Simulation summary

At the rVV10 level, cadmium silicon phosphide in P3m1 shows a volume of 22.5 Å³/atom. According to HSE06, InB3P4 in P-43m has a calculated band gap of 0.53 eV. At the PET-OMAD-S (machine-learned potential) level, YAl3O6 in C2/m (-2.4% biaxial strain in the (001) plane) shows a volume of 11.0 Å³/atom. According to LDA, CuAg3Co2 in P2/m has a net magnetic moment of 0.55 μB/atom. According to SevenNet-l3i5 (machine-learned potential), Ru3ZrB2 in P6/mmm has a volume of 12.8 Å³/atom. At the PBE level, Hg4CuCo in P6222 shows a formation energy of 0.23 eV/atom. At the HSE06@PBE level, ZnPbS2 in R3m shows a calculated band gap of 1.51 eV. According to PBEsol, ordered CdSe0.25S0.75 in P-43m has a calculated smallest direct gap of 0.808 eV. At the GFN1-xTB (tight binding) level, ordered Hf0.25Ti0.75O2 in Immm (-0.75% uniaxial strain along [010]) (remark: doubtful) shows a mean electron effective mass of 1.93 m_e. Measurements on BaFCl (P4/nmm) find a density of 4.51 g/cm³ (tetragonal, 291 K) and a = 4.394 Å. According to PBE, matlockite-type BaFCl has a density of 4.367 g/cm³, a mean distance to the nearest neighbour of 2.876 Å, a lattice constant a of 4.452 Å, a lattice constant c of 7.357 Å and a mean distance from the Ba site to its 4 nearest neighbours of 2.689 Å. At the PBE level, ordered Ge0.5Si0.5O2 in P21/c (-0.5% uniaxial strain along [100]) shows a calculated band gap of 2.83 eV. According to PBE, PbReSe4 in P3m1 (at 0.5 GPa) has a net magnetic moment of 0.14 μB/atom.